Computed values

CuAlGeSe4 in I-4, Zn substituting for Al, 1 in 5; GGA-PBEsol; computed widest gap near the Fermi level 0.939 eV; computed gap between filled and empty levels 0.000 eV [experiment: undoped CuAlGeSe4 (tetragonal): band gap 2.25 eV]
ordered Sn0.5Ge0.5O2 in Cmmm, neutral missing O atom (V_O) (next to 2 Ge and 1 Sn), 24-atom cell, from the pure elements; MACE-MPA-0 (machine-learned potential); formation energy 3.69 eV
CuInHfO4 in Imma; rSCAN (remark: doubtful: it includes the strain energy of another functional's geometry); formation energy -2.27 eV/atom
ordered W0.5Mo0.5Se1.5Te0.5 in P3m1, substitutional Bi impurity at the Mo site (Bi_Mo) (next to 6 Se), 1 in 6; rev-vdW-DF2; lattice constant a 3.427 Å; lattice constant c 26.43 Å; mean distance from the doped site to its 6 nearest neighbours 2.850 Å; change in volume per atom 3.345 %
Ge6HfTa2 in C222, (001)-oriented surface, 6.8 Å film; r2SCAN meta-GGA; work function 4.47 eV
B3NP2 in Imm2, (100)-oriented surface, 7.5 Å film; SCAN; ionization potential 5.84 eV
ordered Li4Au2GaAs0.5P0.5 in Pm; PET-OMat-S (machine-learned potential); formation energy -0.54 eV/atom
OZn, (10-10)-oriented surface, 11.2 Å film; GGA-PBEsol; ionization potential 5.85 eV [experiment: ionisation energy 7.82 eV ((10-10) face)]